Calculated properties

- trigonal PtTiSe₂Te₂ (space group P3m1, #156), Bi_Te defect (site 2 of 4), x_Bi = 25%: rev-vdW-DF2 electronic density of states near the Fermi level (within about 0.4 eV) 0.460 states/eV per atom
- monoclinic HfO2 (space group P21/c), (010) surface, 5.2 Å film: HSE06@PBE computed lowest direct bandgap 3.437 eV; vs experiment: bulk HfO2 (monoclinic, P21/c): smallest direct gap 5.61 eV (powder, 300 K, diffuse reflectance)
- triclinic BiSi₁₅ (space group P1, #1), middle pair: SCAN (remark: doubtful: it includes the strain energy of another functional's geometry) pairwise interaction energy ΔE_int (positive = repulsive) 0.309 eV
- rhombohedral LaGaO3 (space group R-3c): GGA-PBE mean electronic dielectric constant ε_∞ 4.976
- orthorhombic In₂Sc₃YN₆ (space group Pmmm, #47): GGA-PBEsol (remark: doubtful) mean electronic dielectric constant ε_∞ 10.68, mean long-wavelength refractive index 3.268
- trigonal PtSSe (space group P3̄m1, #164), nanosheet, 2-layer: PBE+D3(BJ) mean nearest-neighbor separation 2.441 Å, height difference Δz between the highest and lowest atoms 7.309 Å, average interlayer spacing 4.709 Å
- rhombohedral Sb₂Se₂Te (space group R3̄m, #166), V_Sb⁰ defect, supercell size: 35 atoms, reference: pure elements: PBE+D3(BJ) ΔE_f 1.68 eV
- rhombohedral YLaGa₂O₆ (space group R32, #155): HSEsol computed band gap 5.57 eV
- MnBi2S2Te2 (space group R3m), sheet, 1 layer: DFT-LDA maximum local spin moment 4.566 μB
- hexagonal OsTiP (space group P6̄2m, #189): GGA-PBE electronic density of states near the Fermi level (within about 0.4 eV) 0.613 states/eV per atom
- trigonal SnSTe (space group P3m1, #156), nanosheet, layer number N = 1: vdW-DF-cx electronic density of states near the Fermi level (within about 0.2 eV) 0.422 states/eV per atom
- CdI2-type hafnium diselenide, nanosheet, 2-layer: GGA-PBE ionization energy 5.43 eV